* monoclinic ordered W0.5Mo0.5SSe (space group Cm), 2D sheet, layer number N = 1: PBE+D3(BJ) (remark: doubtful) E_vac − E_CBM 3.48 eV
* zinc-blende ZnS, (110) slab, 17.1 Å slab: GGA-PBE E_vac − E_CBM 3.63 eV [expt.: electron affinity 3.8 eV ((110) face, photoemission ionisation energy minus band gap)]
* NaC (space group I41/acd), (110) surface, 11.9 Å film: HSE06@PBE E_vac − E_CBM 1.45 eV
* orthorhombic tridymite (SiO2) (space group C2221), (110) surface, 4.4 Å film: PBE+D3(BJ) E_vac − E_CBM 3.01 eV [expt.: SiO2 (amorphous): electron affinity 0.9 eV (298 K)]